PdTeS (Pca21); TASK; calculated bandgap 0.00 eV
NaBaPdH3 (P63/mmc); HSE06@PBE; calculated bandgap 2.41 eV
SnGeSb2Te5 (Cm); r²SCAN+rVV10; calculated bandgap 0.00 eV
Bi3SbS2Te4 (Cm), isolated sheet, 2-layer stack; r²SCAN+D4; calculated bandgap 0.71 eV
2H-carborundum (P63mc); PBE+D4; calculated bandgap 2.27 eV; vs measured: band gap = 3.3 eV (2H)
Li4Zn4AsP3 (P-43m); HSE06@PBE; calculated bandgap 1.70 eV
W2CrN3 (P1); PBEsol; calculated bandgap 0.00 eV
Cd2SeTe (R3m), (11-20) surface, 11.1 Å thick layer; MS2; calculated bandgap 1.45 eV
anatase-type zirconium oxide (I41/amd), (100) surface, 8.1 Å thick layer; HSE06@PBE; calculated bandgap 5.74 eV; vs measured: bulk ZrO2 (phase not stated): band gap = 5.8 eV
Mn2Fe3 (Fmmm), (001) surface, 9.9 Å film; PBEsol; calculated bandgap 0.00 eV
ScGaN2 (P3m1), (11-20) surface, 8.5 Å thick layer; PBE; calculated bandgap 1.76 eV
Bi2Sb2S3Te3, isolated sheet; HSE06; calculated bandgap 1.05 eV
Bi2Sb2Se3Te3 (Cm); HSE06; calculated bandgap 0.40 eV
Ga3Al3AsSb5 (Cm); LDA; calculated bandgap 0.00 eV
W2Se3S (Cm), sheet, 1 layer; rev-vdW-DF2; calculated bandgap 1.63 eV
Pb5ZnTe6 (C2/m); HSE06; calculated bandgap 0.55 eV
YScAlN3 (P3m1); PBEsol; calculated bandgap 0.22 eV
RuAl, (110) film, about 12 Å thick, with Mg for the outermost Al; LDA; calculated bandgap 0.00 eV
Mg3ZnO4 (R-3m); HSE06+D3(BJ)-ATM; calculated bandgap 4.88 eV
4H-elemental silver (P63/mmc), (0001) surface, 11.9 Å thick layer; RPBE; calculated bandgap 0.00 eV; vs measured: bulk Ag (Fm-3m): band gap = 0 eV (a metal, no gap)
rock salt titanium monocarbide, (110) surface, 6.1 Å thick layer; vdW-DF2; calculated bandgap 0.00 eV
zinc-blende MgSe (F-43m); GW (G0W0 from PBE); calculated bandgap 3.94 eV; vs measured: band gap = 4.0 eV (zincblende)
zinc tin trioxide (ZnSnO3) (C2/m), (001) surface, 12.0 Å thick layer; HSE06@PBE; calculated bandgap 3.02 eV; vs measured: ZnSnO3 (phase not stated): band gap = 3.5 eV (1e+20 carriers per cm³)
10H-lead diiodide, isolated sheet, 3-layer stack; PBE0@PBE; calculated bandgap 3.70 eV; vs measured: PbI2 (R-3m): band gap = 2.98 eV (film, 1 layer, scanning tunnelling spectroscopy)
Cr3Te2Se (P-6m2), (11-20) surface, 7.6 Å thick layer; PBEsol; calculated bandgap 0.00 eV
HgCdSTe (R3m), (11-20) surface, 6.7 Å thick layer; PBEsol; calculated bandgap 1.41 eV
LaSi2NbO8 (I-4m2), (100) surface, 6.9 Å film; HSEsol; calculated bandgap 4.05 eV
WMoTe4 (C2/m), isolated sheet, 1L; rev-vdW-DF2; calculated bandgap 1.11 eV
SbNbN2Cl2 (R3m), sheet, 2 layers; PBE+D3(BJ); calculated bandgap 0.00 eV
TiNi2Al3 (P-3m1), (10-10) surface, 9.7 Å film; LDA; calculated bandgap 0.00 eV
Ga2PAs (Pmn21), (100) surface, 7.9 Å film; PBE; calculated bandgap 1.21 eV; vs measured: bulk GaP0.5As0.5 (alloy, F-43m): band gap = 2.05 eV
LaZn5 (P6/mmm); r2SCAN; calculated bandgap 0.00 eV